Calculated properties

HoVO4 (I41/a, No. 88) by r²SCAN -> mean atomic volume 11.6 Å^3/atom; vs experiment: HoVO4 (I41/amd): volume = 13.30 Å³/atom (diffraction)
LiBaIn4 (Pmma, No. 51) by r²SCAN -> magnetization M 0.00 μ_B/atom
Ra2P2S6 (P-1, No. 2) by G0W0 with spin-orbit coupling -> calculated E_gap 4.49 eV
BaBeCl4 (I41/a) by r²SCAN -> calculated E_gap 5.97 eV
Sr3Mg2Cu2P4 (P-3m1, No. 164) by PBE, averaged at 300 K -> average effective mass of holes 0.34 m₀
Rb2PtTe2 (Immm, No. 71) by r²SCAN+rVV10 -> volumetric mass density 6.01 g/cm³, E_hull (compound itself excluded from the hull) -53 meV/atom, cohesive energy 3.50 eV per atom
Cs2Pt (P-3m1, No. 164) by HSE06+D3 -> heat of formation 0.10 eV per atom
BaSr2Cd3Sb4 (I-42d, No. 122) by r²SCAN+rVV10 -> heat of formation -0.75 eV per atom